DFT results

Q: What does HSE06 hybrid DFT give for gamma-Ni₂SiO₄ (-0.8% biaxial strain in the (110) plane)?
A: The magnetic moment is 0.57 μB/atom.

Q: What does MACE-MPA-0 (machine-learned potential) give for MgRuGa intermetallic [Cmcm, no. 63]?
A: The lowest zone-centre optic mode frequency (negative when imaginary) is 93.61 1/cm.

Task: estimate the r2SCAN meta-GGA result for La4Rh4PbSi3 [I4mm] (on the lattice of Y4Rh4PbSi3) (remark: without LO-TO splitting).
Answer: highest Γ-point phonon frequency 358 1/cm

Q: What does DFT-LDA give for SrNb₂Cu₂ intermetallic [I4/mmm, no. 139]?
A: The volume is 18.7 Å^3/atom.

Task: estimate the HSE06 hybrid DFT result for lithium lanthanum silver iodide (Li₂LaAgI₆) [P3̄m1, no. 164].
Answer: calculated lowest direct bandgap 4.003 eV, single-crystal elastic constant C11 17.75 GPa, single-crystal elastic constant C12 13.12 GPa, single-crystal elastic constant C13 5.65 GPa, single-crystal elastic constant C33 14.43 GPa and single-crystal elastic constant C44 -0.33 GPa

Task: estimate the AFQMC result for Mg2PN3 [Cmc21].
Answer: E_coh 4.657 eV/atom

Q: What does PET-MAD-S 1.6 (machine-learned potential) give for LaHS2 [P21/m] (-1% uniaxial strain along [100]) (remark: without LO-TO splitting)?
A: The highest Γ-point phonon frequency is 2671 1/cm.

Task: estimate the DFT (PBEsol) result for barium magnesium arsenide (Ba₂MgAs₂) [Cmc2₁, no. 36].
Answer: E_f -1.06 eV/atom

Q: What does DFT (PBEsol) give for magnesium zinc selenide (Mg₃Zn₂Se₅) [I4̄m2, no. 119] (+1% uniaxial strain along [110])?
A: The strain-induced change in total energy is 0.244 meV atom⁻¹ and the applied uniaxial stress (σ > 0 for tension) is 0.324 GPa.

Q: What does RS-DDH give for high-temperature tetragonal NbPO₅ (on the lattice of NbAsO5)?
A: The calculated VBM–CBM gap is 5.52 eV.

Q: What does r2SCAN meta-GGA give for InPS₄ [I4̄, no. 82] (+1.5% uniaxial strain along [001])?
A: The calculated VBM–CBM gap is 2.89 eV.
As measured, unstrained InPS4 (I-4) has a band gap of 3.44 eV.

Task: estimate the PET-OMat-S+D3(BJ) (machine-learned potential) result for lithium thorium tin selenide (Li₂ThSnSe₄) [P2/m, no. 10].
Answer: E_f -1.24 eV/atom